First-principles data

Within DFT-PBEsol, LiPd2Cu9 in P-3m1 is found to have a volume of 12 Å³ per atom.

La4Ti3O12 in R-3 was studied in r2SCAN+rVV10+SOC, where its volume equals 12 Å³ per atom. Measurements on it find a volume of 12.33 Å³/atom (diffraction).

Zr2N2Te in P63/mmc (at 15 GPa) was studied in AM05, where its volume equals 15 Å³ per atom.

KSnP in R3m was studied in DFT-HSE06, where its volume equals 30 Å³ per atom.

Within DFT (LDA), Mg2Mn2S3Te in Pm is found to have a volume of 19 Å³ per atom.

Within WC, MoIn4 in Im-3m is found to have a volume of 26 Å³ per atom.

L12 TiCo3 in Pm-3m was studied in DFT (LDA) (remark: doubtful), where its volume equals 11 Å³ per atom. When TiCo3 (Pm-3m) is measured, the volume is 11.80 Å³/atom (diffraction).

Within DFT-PBEsol, barium hexafluorostannate in R-3m (-2% uniaxial strain along [11-20]) is found to have a volume of 15 Å³ per atom.

Within DFT-PBEsol, InBN2 in P-4m2 (at 1.5 GPa) is found to have a volume of 10 Å³ per atom.

Within DFT-PBEsol, PtIr3Ge2Si2 in Amm2 is found to have a volume of 14 Å³ per atom.

Within AM05, rhombohedral perovskite lanthanum gallium oxide is found to have a volume of 12 Å³ per atom. Experimentally, LaGaO3 (R-3c) has a volume of 11.91 Å³/atom (diffraction).

Ag2CdSe4 in I41/a was studied in rMS-RPBEl, where its volume equals 24 Å³ per atom.

Al4NP2As in Pmm2 (+0.5% uniaxial strain along [001]) was studied in DFT-PBEsol, where its volume equals 18 Å³ per atom.

In3BP4 in P-4m2 was studied in MS0, where its volume equals 22 Å³ per atom.

Ni5InP in P4/mmm was studied in DFT-PBEsol, where its volume equals 12 Å³ per atom.

Within DFT-HSE06, ZrTi4VN6 in P3m1 is found to have a volume of 10 Å³ per atom.

Zr2Ti4CuAgN2 in I4/mmm was studied in PET-MAD-S 1.6 (machine-learned potential), where its volume equals 15 Å³ per atom.

Within DFT-PBEsol, Cs4TlCl5 in I4 (-1.2% uniaxial strain along [100]) is found to have a volume of 39 Å³ per atom.

TiCoGe2Si2 in R3m was studied in SCAN+rVV10, where its volume equals 15 Å³ per atom.

V4C3 in C2/m was studied in DFT-HSE06, where its volume equals 10 Å³ per atom.

ordered Ge0.625Si0.375 in R3m was studied in MACE-MPA-0 (machine-learned potential), where its volume equals 22 Å³ per atom.

HgSbO2I in P21/m was studied in HSE06+D3, where its volume equals 24 Å³ per atom.

Within DFT-r2SCAN, HfPdGa in P-6m2 is found to have a volume of 17 Å³ per atom. In experiments on HfPdGa (P-62c), the volume is 16.99 Å³/atom (293 K, diffraction).

TiAuZn2 in P4/mmm was studied in MACE-MPA-0 (machine-learned potential), where its volume equals 16 Å³ per atom.

Within PET-OMat-S (machine-learned potential), LiYTe2 in P3m1 is found to have a volume of 32 Å³ per atom.

Within DFT-r2SCAN, GdAgO in P4/nmm is found to have a volume of 19 Å³ per atom.

Within DFT (LDA), CuAgHgGeSe3Te in P1 is found to have a volume of 25 Å³ per atom.

Within DFT-r2SCAN, trirutile zinc tantalate (-1.5% uniaxial strain along [001]) is found to have a volume of 11 Å³ per atom. In the lab, unstrained ZnTa2O6 (Pbcn) shows a volume of 11.32 Å³/atom (diffraction).

Cd3STe2 in Imm2 was studied in PET-MAD-S 1.6 (machine-learned potential), where its volume equals 32 Å³ per atom.

ferroelectric LiTaO3 in R3c was studied in B3LYP, where its volume equals 11 Å³ per atom. Measurements on it find a volume of 10.57 Å³/atom (293 K, diffraction).

Within DFT-PBEsol, Ga5AlSb6 in P3m1 is found to have a volume of 29 Å³ per atom.

2H-elemental silicon (+1.5% biaxial strain in the (0001) plane) was studied in EDIP (force field), where its volume equals 20 Å³ per atom. In experiments on unstrained Si (Fd-3m), the volume is 20.02 Å³/atom (298 K, diffraction).